| Compound | Space group | Theory | Volume [Å³/atom] | experimental value |
|---|---|---|---|---|
| zinc-blende ZnSe | F-43m | HSE06 | 23.2 | volume 22.55 Å³/atom (diffraction) |
| F1 Ir4 Li5 | R-3m, no. 166 | r²SCAN+rVV10 | 12.0 | - |
| Cu6In5AlO12 | P-31m | r²SCAN+U | 13.0 | - |
| Ga1 Hg2 O4 Rb1 | P42/n, no. 86 | r²SCANh | 22.9 | - |